First-principles data

At the r2SCAN meta-GGA level, 8H-silicon carbide (under 2.5 GPa pressure) (remark: without LO-TO splitting) shows a highest zone-center phonon of 975 cm⁻¹. When SiC (3C (zinc blende), F-43m) at ambient pressure is measured, the highest zone-centre phonon is 797.5 cm⁻¹ (292 K, FTIR reflectance).

According to PET-OMAD-S (machine-learned potential), YK2BiSeS3 (space group No. 6) (remark: without LO-TO splitting) has a highest zone-center phonon of 246 cm⁻¹.

According to HSE06 hybrid DFT, LuAl2N3 (space group No. 44) (remark: without LO-TO splitting) has a highest zone-center phonon of 709 cm⁻¹.

According to GGA-PBEsol, InGa2AlP2As2 (space group No. 8) (remark: without LO-TO splitting) has a highest zone-center phonon of 417 cm⁻¹.

According to HSE06 hybrid DFT, La3AsS2 (space group Immm) (remark: without LO-TO splitting) has a highest zone-center phonon of 241 cm⁻¹.

According to r2SCAN meta-GGA, WPdPt (space group Cmcm) (remark: without LO-TO splitting) has a highest zone-center phonon of 233 cm⁻¹.

According to r²SCAN+D3(BJ), SnS2 (space group R-3m) (+0.8% biaxial strain in the (0001) plane) (remark: without LO-TO splitting) has a highest zone-center phonon of 356 cm⁻¹. Experimentally, unstrained SnS2 (P-3m1) has a highest zone-centre phonon of 339 cm⁻¹ (single crystal, room-temperature far-infrared reflectivity).

At the GGA-PBEsol level, VGeP (space group No. 129) (remark: without LO-TO splitting) shows a highest zone-center phonon of 410 cm⁻¹.

At the GGA-PBEsol level, hexagonal zinc sulfide (under biaxial strain of -1% in the (10-10) plane) (remark: without LO-TO splitting) shows a highest zone-center phonon of 344 cm⁻¹. In experiments on unstrained ZnS (F-43m), the highest zone-centre phonon is 277 cm⁻¹ (Raman scattering at room temperature).

According to GGA-PBEsol, Ti3Mo2Pt (space group P4/mmm) (at 4 GPa) (remark: without LO-TO splitting) has a highest zone-center phonon of 305 cm⁻¹.

According to GGA-PBEsol, PbSi2CGe2 (space group No. 156) (under biaxial strain of +2% in the (11-20) plane) (remark: without LO-TO splitting) has a highest zone-center phonon of 698 cm⁻¹.

At the r2SCAN meta-GGA level, Ba4Cd2BiAsSb2 (space group No. 6) (remark: without LO-TO splitting) shows a highest zone-center phonon of 162 cm⁻¹.

According to GGA-PBEsol, Ag2ZnSnS3Se (space group Cm) (remark: without LO-TO splitting) has a highest zone-center phonon of 322 cm⁻¹.

According to DFT-LDA, ordered CdS0.5Se0.5 (space group No. 122) (remark: without LO-TO splitting) has a highest zone-center phonon of 285 cm⁻¹.

At the SevenNet-l3i5 (machine-learned potential) level, kyawthuite (SbBiO4) (space group No. 15) (remark: without LO-TO splitting) shows a highest zone-center phonon of 633 cm⁻¹. In the lab, it shows a highest zone-centre phonon of 783 cm⁻¹ (powder, Raman).

At the GGA-PBEsol level, Hf2CrMn3 (space group No. 166) (uniaxially strained by +1.5% along [1-100]) (remark: without LO-TO splitting) shows a highest zone-center phonon of 348 cm⁻¹.